Compound & Space group & measured & Method & C44 [GPa] & ν_VRH & Longitudinal sound speed in the polycrystalline material [km/s] & v_t (polycrystal) [km/s] & Debye temperature (elastic) [K] \\
\hline
Al₃RhMg₂ & R-3m, No. 166 & - & PET-MAD-S 1.6 (machine-learned potential) & 66.27 & 0.209 & 6.659 & 4.040 & 520.1 \\
CsCl-type cobalt monoaluminide & - & Debye temperature = 630 K (calorimetric, adiabatic low-temperature calorimetry) & LDA & 161.9 & 0.248 & 7.548 & 4.368 & 652.4 \\